Calculated properties

At the PBEsol level, Cd2F6Hg (space group No. 164) (under biaxial strain of +1.5% in the (0001) plane) (remark: doubtful) shows a hole mass (harmonic mean over directions) of 2.903 m_e.

In experiments on O3PbSr (Pnma), the band gap is 1.76 eV (optical). At the vdW-DF-cx level, O3PbSr (space group No. 140) shows a theoretical smallest direct gap of 0.197 eV.

At the revPBE level, S2Ta (space group No. 58) (fixed RuS2 cell) shows a density of states within about 0.2 eV of the Fermi level of 0.746 states/eV per atom.

According to LDA, TiW3 (space group C2/m) (+2% uniaxial strain along [010]) has a density of states within about 0.2 eV of the Fermi level of 0.705 states/eV per atom.

According to rev-vdW-DF2, MgO8Sn7 (space group No. 160) has a density of 5.559 g/cm³, a mean distance to the nearest neighbour of 2.177 Å, a lattice constant a of 3.778 Å, a lattice constant c of 71.26 Å and a mean distance from the Mg site to its 2 nearest neighbours of 2.068 Å.

At the HSE06 level, Cu3Si4O12 (space group Im-3) shows a net magnetic moment of 0.1 μB/atom.

At the PBEsol level, As2BIn2Sb (space group No. 44) (under biaxial strain of -2.25% in the (001) plane) shows a volume of 24 Å³/atom.

At the PBEsol level, Pt6CoNiSi8 (space group Cm) (+1% biaxial strain in the (001) plane) shows a longest distance from Si to its first shell of neighbours of 2.926 Å and a strain normal to the (001) plane of -0.902 %.

At the PBEsol level, GeO8PbSiZr (space group No. 3) shows a mean distance from the Zr site to its 6 nearest neighbours of 2.065 Å.

At the PET-OMat-S (machine-learned potential) level, MnSeTe3Zn3 (space group No. 38) shows a bulk modulus of 44 GPa.

At the PBE level, GeHfO6SnZr (space group No. 160) shows a volume of 15 Å³/atom.

According to TPSS, Hf4S3Se3Te2 (space group Pm) (remark: doubtful: it includes the strain energy of another functional's geometry) has a formation energy of -1.3 eV/atom.

According to rev-vdW-DF2, 2H-Te2W (space group No. 194) has an elastic constant C33 of 46.87 GPa, an elastic constant C44 of 21.14 GPa and a Poisson's ratio (Hill average) of 0.177.

According to revPBE, rock-salt PbTe ([001] axis strained by +2%, remaining dimensions unchanged) has an energy relative to the unstrained cell of 3.876 meV/atom and a uniaxial stress, positive in tension of 1.651 GPa.

According to SevenNet-0 (machine-learned potential), P4TlY3Zn (space group No. 215) (+1.6% strain applied along the [111] axis) has a volume of 30 Å³/atom.

Measurements on TeZn (P63mc) at ambient pressure find a volume of 27.59 Å³/atom (diffraction). According to Stillinger-Weber (force field), wurtzite TeZn (P = 2 GPa) has a volume of 27 Å³/atom.

According to MACE-MPA-0 (machine-learned potential), Al10CoMo (space group No. 148) (-1% strain applied along the [1-100] axis) has a volume of 15 Å³/atom.

In the lab, SrSnO3 (Pnma) shows a band gap of 3.88 eV (powder, optical absorption edge). At the HSE06 level, cubic SrSnO3 (space group Pm-3m) shows a theoretical band gap of 3.0 eV.

According to revPBE, GeMoSi (space group No. 65) (-1.2% strain applied along the [001] axis) has a density of states within about 0.2 eV of the Fermi level of 0.151 states/eV per atom.

At the PBE level, MgO6Zn5 (space group No. 156) shows a volume of 12 Å³/atom.

According to LDA, Hf2O8SiTi (space group No. 119) (+2% biaxial strain in (001), no Poisson relaxation) has a hole mass (harmonic mean over directions) of 3.402 m_e, an energy relative to the unstrained cell of 12.91 meV/atom and a mean in-plane stress, positive in tension of 9.178 GPa.

According to PBE0@PBE, BaMgNNa2O8P (space group No. 143) (+2.4% strain applied along the [11-20] axis) has a theoretical band gap of 7.1 eV.

According to r2SCAN+D3(BJ), GaIn3Se2Te2 (space group No. 156) (+1% strain applied along the [1-100] axis) has a volume of 32 Å³/atom.

When GeTe (R3m) is measured, the Poisson's ratio is 0.27 (resonant ultrasound spectroscopy at room temperature), the longitudinal speed of sound is 3437 m/s, or 3.437 km/s, the transverse speed of sound is 1.8 km/s (polycrystal, resonant ultrasound spectroscopy) and the Debye temperature is 215.3 K (rhombohedral, ceramic, 300 K, from elastic constants, derived from ultrasonic sound velocities). At the PBEsol level, alpha-GeTe shows an elastic constant C33 of 57.21 GPa, an elastic constant C44 of 40.99 GPa, a Poisson's ratio (Hill average) of 0.200, a longitudinal speed of sound in a polycrystal of 3.734 km/s, a transverse speed of sound in a polycrystal of 2.286 km/s and an elastic Debye temperature of 253.2 K.

According to SCAN, C2Hf3N2Ti (space group No. 99) (remark: doubtful: it includes the strain energy of another functional's geometry) has a formation energy of -1.5 eV/atom.

At the PBE level, CuLa2Mg (space group No. 123) shows a volume of 28 Å³/atom.

At the PBE+D3(BJ) level, S3Te2Zn5 (space group No. 5) shows a theoretical band gap of 1.5 eV.

At the PBEsol level, TaTi2VSi4 (space group Pmmm) shows a density of states within about 0.2 eV of the Fermi level of 0.549 states/eV per atom.

According to LAK, Pb3ZrHf2O9 (space group Cmmm) (remark: doubtful) has a hole mass (harmonic mean over directions) of 1.633 m_e.

At the PET-MAD-S 1.6 (machine-learned potential) level, zinc-blende GaSb (space group F-43m) (at 2 GPa) shows a volume of 28 Å³/atom.

At the TPSS level, AgAlAu (space group No. 160) (remark: doubtful) shows a mean Fermi velocity of 9.608 10⁵ m/s.

At the LDA level, MgO2Zn (space group No. 156) (under biaxial strain of +1.5% in the (0001) plane) shows an energy relative to the unstrained cell of 2.974 meV/atom and a mean in-plane stress, positive in tension of 2.765 GPa.